Computed values

Ba2AuZn6Ga (C2/m), 197Au Mössbauer spectrum by DFT (r2SCAN) → quadrupole splitting (Au) 1.00 mm/s, field gradient Vzz (Au) 8.51 ×10²¹ V/m², field gradient's asymmetry (Au) 0.83
Mg5Pd2AuIn2 (P4/mbm) by DFT (r2SCAN) → quadrupole coupling size (Au) 57.5 MHz, highest NQR line (Au) 28.7 MHz
alpha-Sn by MS2 → volume 34.9 Å³/atom; vs measured: volume = 34.19 Å³/atom (diffraction)
Ti₂IrPdCu₂In₂ (#115) by DFT (r2SCAN) → field gradient Vzz (Ir) -0.33 ×10²¹ V/m², field gradient's asymmetry (Ir) 0.00
HfVInC (#186) by r2SCAN + SOC → magnetic anisotropy constant -0.11 MJ/m³, magnetic anisotropy energy -0.043 meV per magnetic atom
BaTi₂O₅ (#62), native Ti interstitial, defect formation energy minimized over growth conditions by r2SCAN with HSE06 band edges (remark: further charges may be stable) → formation energy with Fermi level at valence band top (charge +4) -10.98 eV
Mg3Rh2IrIn3 (P-62m) by DFT (r2SCAN) → quadrupole coupling size (Ir) 52.7 MHz, highest NQR line (Ir) 26.3 MHz
EuGe2-type BaSi₂, mobile electrons by HSE06 + SOC → Seebeck coefficient at 600 K (doping 1e+18 per cm³) -4 μV/K, Seebeck coefficient at 600 K (doping 1e+19 per cm³) -4 μV/K, Seebeck coefficient at 600 K (doping 1e+20 per cm³) -4 μV/K, Seebeck coefficient at 600 K (doping 1e+21 per cm³) -10 μV/K
Ba₆Pd₂Au (#12) by r2SCAN+rVV10 → field gradient Vzz (Pd) -1.48 ×10²¹ V/m², field gradient's asymmetry (Pd) 0.20, quadrupole coupling size (Pd) 23.6 MHz, highest NQR line (Pd) 7.01 MHz, field gradient Vzz (Au) 3.31 ×10²¹ V/m², field gradient's asymmetry (Au) 0.94
C₁₄H₁₆CoO₉ (#2) by r2SCAN+rVV10 → net moment 0.00 μB/atom
monoclinic ZrO₂, substitutional N impurity at the O site next to a substitutional Ca impurity at the Zr site by hybrid DFT (HSE06) (remark: the host may rearrange around N_O(+3)) → binding energy (positive if they attract) (Ca_Zr(-2) + N_O(+3) → Ca_Zr–N_O(+1)) 2.08 eV
MoIr₂Al₈ (#71) by DFT (r2SCAN) → field gradient's asymmetry (Mo) 0.47, field gradient Vzz (Ir) 15.3 ×10²¹ V/m², field gradient's asymmetry (Ir) 0.99
MnPt₃ (#139) by r2SCAN + SOC → magnetic anisotropy constant 7.02 MJ/m³, magnetic anisotropy energy 2.6 meV per magnetic atom
RbCuMnSe2 (I-4m2) by r2SCAN + SOC → orbital moments (spins along c, Mn) 0.017 μB, orbital moments (spins along [1 −1 0], Mn) 0.016 μB
Cmc21 Si2N2O(110) on P21/c Bi2O3(010) by r2SCAN+rVV10 with HSE06 band edges (remark: this method missed its lab check) → conduction offset (film less substrate) 2.72 eV
Ti₂AlC contact to H-terminated diamond (001) by DFT (r2SCAN) → interface energy 1.62 J/m²
BaTc2F11 (I4/mcm) by DFT (r2SCAN) → net moment 0.00 μB/atom
Zr₂MnCu (#123) by DFT (r2SCAN) → universal anisotropy index 1.1
MgP₄O₁₁ (#14), valence-band holes by r2SCAN + SOC (remark: The holes are so heavy that they may hop rather than move in bands, which the calculation assumes) → Seebeck coefficient at 600 K (doping 1e+18 per cm³) 778 μV/K, Seebeck coefficient at 600 K (doping 1e+19 per cm³) 579 μV/K, Seebeck coefficient at 600 K (doping 1e+20 per cm³) 380 μV/K, Seebeck coefficient at 600 K (doping 1e+21 per cm³) 176 μV/K
Ag₃Sn₂Ge₃P₆ (#217), substitutional Se impurity at the P site by hybrid DFT (HSE06) (remark: further charges may be stable) → transition level above valence band (+1/-1) 0.44 eV, transition level below conduction band (+1/-1) 0.06 eV
C16H14N2O10 (P-1) by r2SCAN+rVV10 shifted to the HSE06 gap → theoretical onset above band gap 0.19 eV
CoSe (#59) by r2SCAN + SOC → orbital moments (spins along [1 −0.26 0], Co) 0.102 μB, orbital moments (spins along [0.29 1 0], Co) 0.080 μB
VSbO₅ (#15), T = 300 K by DFT (r2SCAN) → four phonon percent of heat carrying phonons scattering 28, tunnelling percent of conductivity 7
SnV₄Te₈ (#216) by r2SCAN + SOC → magnetic anisotropy constant 0.019 MJ/m³, magnetic anisotropy energy 0.011 meV per magnetic atom